First-principles data

Formula & Symmetry & Case & Functional & Remark & Result & expt. \\
\hline
NiGa2Se4 & I-4 & - & PET-OMat-S (machine-learned potential) & - & elastic constant C44 19.06 GPa; Poisson's ratio (Hill average) 0.321; longitudinal speed of sound in a polycrystal 3.185 km/s; transverse speed of sound in a polycrystal 1.634 km/s; elastic Debye temperature 188.6 K & - \\
Ag4Mg2La & I4/mmm & - & PET-OMAD-S (machine-learned potential) & without LO-TO splitting & highest zone-center phonon 347 cm⁻¹ & - \\
Sn2AlLiO6 & R3 & - & PBEsol & - & shear modulus (Hill average) 89.83 GPa; Young's modulus (Hill average) 222.4 GPa; elastic constant C11 283.7 GPa; elastic constant C12 101.6 GPa; elastic constant C13 70.09 GPa & - \\
Mo2WS4Te2 & Cm & - & PET-OMat-S+D3(BJ) (machine-learned potential) & - & lowest optical phonon at the zone centre (negative if imaginary) 101.0 cm⁻¹ & - \\
TiZrHfSe6 & P312 & pressure: 1 GPa & r2SCAN+D3(BJ) & - & volume 23.5 Å³ per atom & - \\
Sn2AlCuO6 & R3 & - & BLYP+U & - & calculated band gap 0.60 eV & - \\
ordered Ba0.5Ca0.5ZnAl & P-3m1 & - & PBEsol & - & lowest optical phonon at the zone centre (negative if imaginary) 61.42 cm⁻¹ & - \\
Sr3Sc4O9 & R-3 & - & M06-SX & - & calculated band gap 5.40 eV & - \\
ordered Ge0.5Si0.5 & I4/mmm & - & PBEsol & - & calculated band gap 0.00 eV & Ge0.5Si0.5 (alloy, amorphous): optical gap = 1.45 eV (film, hydrogenated a-Si,Ge:H, about 50 at.% Ge, glow discharge, Tauc plot) \\
Te & P3121 & at 0.5 GPa & PBEsol & - & bulk modulus 40 GPa & Te (P3121) at ambient pressure: bulk modulus = 23 GPa (298 K, isothermal) \\
Al3Cu2 & P-3m1 & with the lattice vectors of Ru2Al3 & SCAN & - & density of states within about 0.2 eV of the Fermi level 0.266 states/eV per atom & - \\
ordered Hg0.4Zn0.6S0.2Se0.8 & R3m & biaxially strained by +2.4% in the (11-20) plane & HSE06 & - & calculated smallest direct gap 0.601 eV; energy relative to the unstrained cell 9.222 meV/atom; mean in-plane stress, positive in tension 2.441 GPa & - \\
RhYLiSb & F-43m & - & r²SCAN & - & volume 18.1 Å³ per atom & - \\
Ba5Ta4O15 & P-3m1 & +1.6% uniaxial strain along [1-100] & HSE06 & - & volume 14.5 Å³ per atom & unstrained Ba5Ta4O15 (P-3m1): volume = 14.23 Å³/atom (diffraction) \\
NbTa2VC4 & Pmmm & - & PBEsol & - & lowest optical phonon at the zone centre (negative if imaginary) 115.4 cm⁻¹ & - \\
AuPdPtZr & Pmmm & - & MGGAC & - & density of states within about 0.2 eV of the Fermi level 1.189 states/eV per atom; mean Fermi velocity 2.235 10⁵ m/s & - \\
CuAuV3 & I4mm & - & MS-B86bl & - & density of states within about 0.2 eV of the Fermi level 0.797 states/eV per atom & - \\
layered perovskite strontium orthotitanate & - & under biaxial strain of +1.5% in the (110) plane, other dimensions fixed & SCAN+rVV10 & - & energy relative to the unstrained cell 5.609 meV/atom; mean in-plane stress, positive in tension 4.786 GPa & - \\
Zn3Ca2Si & R-3m & - & HSE06 & - & formation energy -0.24 eV per atom & - \\
SrMgAg5 & I-4m2 & - & HSE06 & - & density of states within about 0.2 eV of the Fermi level 0.362 states/eV per atom & - \\
rhombohedral lanthanum chromite & - & - & WC & not the ground state & formation energy -2.93 eV per atom & LaCrO3 (Pnma): formation enthalpy = -3.184 eV/atom (298.15 K, from solid-state cell emf measured at 875-1175 K) \\
tungsten trioxide (WO3) & Pbcm & - & PBEsol & without LO-TO splitting & highest zone-center phonon 1038 cm⁻¹ & - \\
InAgCuTlCl6 & R3 & - & r²SCAN & doubtful: the cell and its end members may not have kept one structure & energy of mixing from TlCu2InCl6 and TlAg2InCl6 in the R-3 structure 6.467 meV/atom & - \\
AgCuTi4Zr6 & I4/mmm & - & SOGGA & - & density of states within about 0.4 eV of the Fermi level 1.123 states/eV per atom; energy of mixing from Zr3Ti2Ag and Zr3Ti2Cu in the P4/mmm structure 12.76 meV/atom & - \\